Simulation summary

PBE predicts that LaIrSi₃ (I4mm, #107) has a unit-cell parameter a of 4.300 angstrom, a c of 9.892 angstrom, a theoretical density of 7.544 g/cc, an avg. NN distance r_NN of 2.550 angstrom and a minimum interatomic distance of 2.393 angstrom. In the lab, it shows a = 4.278, c = 9.83 Å (diffraction).

LDA predicts that a (0 0 1)-oriented surface of baddeleyite-type NbNO (P2₁/c, #14) (7.7 Å thick layer) has a computed lowest direct band-gap energy E_dir of 1.742 eV. When NbNO (P21/c) is measured, the band gap is 2.1 eV (film).

PET-MAD-S 1.6 (machine-learned potential) gives ordered Na₀.₅Li₀.₅GaTe₂ (I4̄, #82) an atomic volume of 32 A^3/atom.

PBEsol predicts that a neutral vacant P site (site 2 of 5) in Ta₂Nb₄AsP₅ (Cm, #8) (36-atom cell, μ_i = μ_i(pure element)) (remark: doubtful) has an energy of formation of 4.4 eV.

HSE06 predicts that a (1 0 0)-oriented surface of alpha-cristobalite germanium dioxide (9.9 Å thick layer) has an ionization potential of 9.7 eV.

HSE06@PBE predicts that a (101̄0)-oriented surface of Ga₅AlN₆ (P31m, #157) (14.3 Å thick layer) has an ionization potential of 6.8 eV.

PBE+D3(BJ) predicts that the neutral O interstitial in NbWS₂Se₂ (P6̄m2, #187) (24-atom cell, μ_i = μ_i(pure element)) has an energy of formation of -0.5 eV.

rVV10 gives MnZnCl4 (C2/m) an average interlayer spacing of 5.764 angstrom.

PBEsol gives a (0 0 1)-oriented surface of CoCu₃ (C2/c, #15) (7.0 Å thick layer) a surface formation energy of 2.1 J m-2.

PBE gives an isolated sheet of tin carbide an average two-dimensional elastic modulus E_2D of 99.18 N/m.

PBE0@PBE gives the (10-10) surface of GaAl5N6 (P31m) (9.4 Å film) an ionization potential of 7.1 eV.

PBE gives the (11-20) surface of CGeSi6 (P3m1) (5.5 Å film) an avg. NN distance r_NN of 2.186 angstrom, a geometric slab thickness excluding atomic radii of 4.547 angstrom and a minimum interatomic distance of 1.691 angstrom.

SCAN predicts that As substituting for C in CSi2 (P-3m1) (1 in 8) has an electronic density of states near the Fermi level (within about 0.4 eV) of 0.202 states/eV per atom.

r²SCAN gives the (11-20) surface of Ge2Si (P3m1) (5.9 Å film, hydrogen-capped) a computed E_g of 1.8 eV.

PBEsol predicts that a (101̄0)-oriented surface of CoPd (P6₃/mmc, #194) (4.6 Å thick layer) has an electronic density of states near the Fermi level (within about 0.2 eV) of 1.396 states/eV per atom, a spin polarization near E_F of -77.57 % and a largest on-site spin moment of 1.958 Bohr magnetons.

r²SCAN gives the (010) surface of Cu3Al (P21/m) (4.0 Å film) (remark: doubtful) an electronic density of states near the Fermi level (within about 0.2 eV) of 0.358 states/eV per atom.

PBEsol gives a film, in (101̄0) orientation, of gallium antimonide (~11 Å thick, outermost Sb replaced by As) a computed E_g of 0.5 eV.

MACE-MPA-0+D3(BJ) (machine-learned potential) predicts that a sheet of As2SSe2 (Cm) (2 layers) has a cleaving energy of 0.3 J m-2.

HSE06@PBE gives AlBN2 (Cm) a computed lowest direct band-gap energy E_dir of 4.834 eV.

LDA gives Ga4Se2STe3 (Cm) an electronic density of states near the Fermi level (within about 0.4 eV) of 0.260 states/eV per atom.

r²SCAN+rVV10 gives In₂Ga₃AlSb₃As₃ (Cm, #8) (remark: doubtful: it includes the strain energy of another functional's geometry) an energy of mixing ΔE_mix (reference states: In₂Ga₃AlAs₆ and In₂Ga₃AlSb₆, both in space group Cm) of 24.33 meV atom⁻¹.

r²SCAN+rVV10 predicts that rock-salt tin telluride (Fm3̄m, #225) has a VRH shear modulus G of 31.87 GPa, a Young's modulus (Voigt–Reuss–Hill average) of 77.83 GPa, an elastic stiffness c11 of 136.2 GPa, an elastic stiffness c12 of 1.65 GPa, an elastic stiffness c44 of 18.32 GPa and a Poisson's ratio from the Hill-averaged bulk and shear moduli of 0.221. As measured, it has a shear modulus of 20.8 GPa (isotropic average of measured elastic constants), a Young's modulus of 51.2 GPa (ultrasonic pulse echo), a C11 of 112.5 GPa (298 K), a C12 of 7.5 GPa (298 K), a C44 of 11.33 GPa (rock salt, 300 K) and a Poisson's ratio of 0.267 (isotropic average of measured elastic constants).

PBEsol gives neutral interstitial Li in Li₅TiP₃ (P1̄, #2) (supercell of 36 atoms) (remark: doubtful: the moment doesn't fit the electron count, so bands are partly filled on this k-mesh) a net spin magnetization integrated over the cell of 0.665 Bohr magnetons and a largest on-site spin moment of 0.157 Bohr magnetons.

PBE predicts that a neutral Mo antisite on the Te site (site 3 of 4) in ordered W₀.₂₅Mo₀.₇₅Te₂ (Pmm2, #25) (24-atom cell, μ_i = μ_i(pure element)) (remark: doubtful: it includes the strain energy of another functional's geometry) has an energy of formation of 4.0 eV.

PBEsol predicts that Cu₂BiSbS₄ (Pmn2₁, #31) has an enthalpy of formation of -0.3 eV per atom.

r²SCAN gives a (112̄0)-oriented surface of SrAlGe (P6̄m2, #187) (10.8 Å thick layer) a computed E_g of 0.0 eV. In the lab, bulk SrAlGe (P-6m2) shows a band gap of 0 eV (a metal, no gap).

RPBE predicts that a (1 0 0)-oriented surface of CdAl₂ (Immm, #71) (7.2 Å thick layer) (remark: doubtful) has an electronic density of states near the Fermi level (within about 0.2 eV) of 0.434 states/eV per atom.

PBE gives Cr substituting for Mo in W3Mo (R-3m) (under +1% of biaxial strain in the (0001) plane ({111} on the underlying cubic axes), 20% Cr) an electronic density of states near the Fermi level (within about 0.4 eV) of 0.552 states/eV per atom.

PBE gives a neutral vacant Ge site (site 4 of 5) in Ge₅Sn (P3m1, #156) (Sn-rich limit, 24-atom supercell) an energy of formation of 2.1 eV.

PBEsol predicts that the (001) surface of wolframite-type ScTaO4 (P2/c) (10.2 Å film) has a surface formation energy of 1.4 J m-2.

HSE06 predicts that lithium hexafluorostannate (P3̄1m, #162) has a computed E_g of 7.8 eV.

r²SCAN predicts that Ga₂AlAs₂Sb (P3m1, #156) (remark: doubtful: the gap is so narrow that the bands may be crossed or inverted) has a computed E_g of 0.1 eV.